Computed values

| crystal | space group | system | method | remark | result | expt. |
|---|---|---|---|---|---|---|
| molybdenum mononitride | P6₃/mmc, #194 | under uniaxial strain of +1% in the [0001] direction | r²SCAN | - | density of states within about 0.2 eV of the Fermi level 0.353 states/eV per atom; energy relative to the unstrained cell 1.979 meV/atom; uniaxial stress, positive in tension 6.417 GPa | - |
| CrSn₄ | Im3̄m, #229 | at the lattice parameters of CrAl₄ | GGA-PBEsol | - | lowest optical phonon at the zone centre (negative if imaginary) -78.80 cm⁻¹ | - |
| silver orthothiophosphate | I4̄2m, #121 | - | BEEF-vdW | without LO-TO splitting | highest zone-center phonon frequency 464 cm-1 | - |
| AsBiMg₂O₆ | Cmcm, #63 | - | HSE | - | theoretical band gap 4.85 eV | - |
| ordered Mg₀.₂₅Cd₀.₇₅S | P4̄3m, #215 | biaxially strained by -2.4% in the (001) plane, cell otherwise fixed | GGA-PBEsol | - | lowest optical phonon at the zone centre (negative if imaginary) 43.84 cm⁻¹ | - |
| Mn₂Pb₂S₃Te | Pm, #6 | - | r²SCAN | not the ground state | largest spin moment on one atom 4.391 μB | - |
| tetradymite-type Bi₂SeTe₂ | - | shear strain of +5.4% between the [112̄0] and [11̄00] directions | HSE06+D3(BJ) | without LO-TO splitting | highest zone-center phonon frequency 163 cm-1 | unstrained Bi2SeTe2 (R-3m): highest zone-centre phonon 157.7 cm⁻¹ (8 K, Raman scattering) |
| Cs₂O₄PTl | Imm2, #44 | - | GGA-PBEsol | - | formation energy -1.98 eV/atom | - |
| ZrTi2Al2 | P4/mbm | - | vdW-DF2 | - | theoretical band gap 0.00 eV | - |
| HfRh₂Zn | Pmmm, #47 | - | GGA-PBEsol | without LO-TO splitting | highest zone-center phonon frequency 209 cm-1 | - |
| CoNiPt₂ | P1̄, #2 | - | r²SCAN | - | density of states within about 0.4 eV of the Fermi level 0.655 states/eV per atom; spin polarisation near the Fermi level -46.49 %; largest spin moment on one atom 2.114 μB | - |
| Al₃Co₂Ta | Cmmm, #65 | - | GGA-PBEsol | - | lowest optical phonon at the zone centre (negative if imaginary) 73.01 cm⁻¹ | - |
| AlAu₂Zn | P4/mmm, #123 | - | AM05 | - | formation energy -0.30 eV/atom | - |
| GeAs2 | Pa-3 | - | HSE | - | theoretical band gap 0.00 eV | GeAs2 (orthorhombic GeAs2 type, Pbam): band gap 1.06 eV |
| SSeSi | Ima2, #46 | at 2 GPa | GW (G₀W₀@HSE06) | - | theoretical smallest direct gap 4.408 eV | - |
| Au₂Cs₂Se₄Th | C2/m, #12 | at the lattice parameters of Rb₂ThAu₂Se₄ | MGGAC | - | theoretical smallest direct gap 1.431 eV | - |